Calculated properties

Sb2Al3As5 (I-4m2) (at 3 GPa) was studied in DFT (LDA), where its average volume per atom equals 24.2 Å³ per atom.
Within DFT-HSE06, WO2Cl2 (Pmc2_1) (-2% biaxial strain in the (100) plane) is found to have a computed energy gap of 2.76 eV. Measurements on unstrained WO2Cl2 (Cc) find a band gap of 2.8 eV (UV-vis diffuse reflectance).
Y2Si (Cmcm) was studied in HSE03+SOC, where its computed energy gap equals 0.00 eV.
ZnCu6Si (P-6m2) was studied in AM05, where its average DOS within approximately ±0.2 eV of the Fermi level equals 0.291 states/eV per atom.
Cu3SbS4 (P-43m) (+1.2% uniaxial strain along [111]) was studied in DFT-r2SCAN, where its computed energy gap equals 0.00 eV. In experiments on unstrained Cu3SbS4 (famatinite, I-42m), the band gap is 0.74 eV (298 K).
Within PBEsol+DMFT, α-Sr2VO4 (I4/mmm) (+1.6% biaxial strain in the (100) plane) is found to have a largest persistent d-electron local moment in the paramagnet of 0.706 μB, a largest instantaneous d-shell magnetic moment of 1.579 μB and a quasiparticle mass renormalisation of 2.175.
In3Ga2AsBi4 (R3m) was studied in DFT-r2SCAN (remark: without LO-TO splitting), where its highest Γ-point phonon frequency equals 228 1/cm.
OsBi2 (Pnnm) was studied in DFT (LDA) (remark: doubtful: it includes the strain energy of another functional's geometry), where its E_form equals 0.40 eV/atom.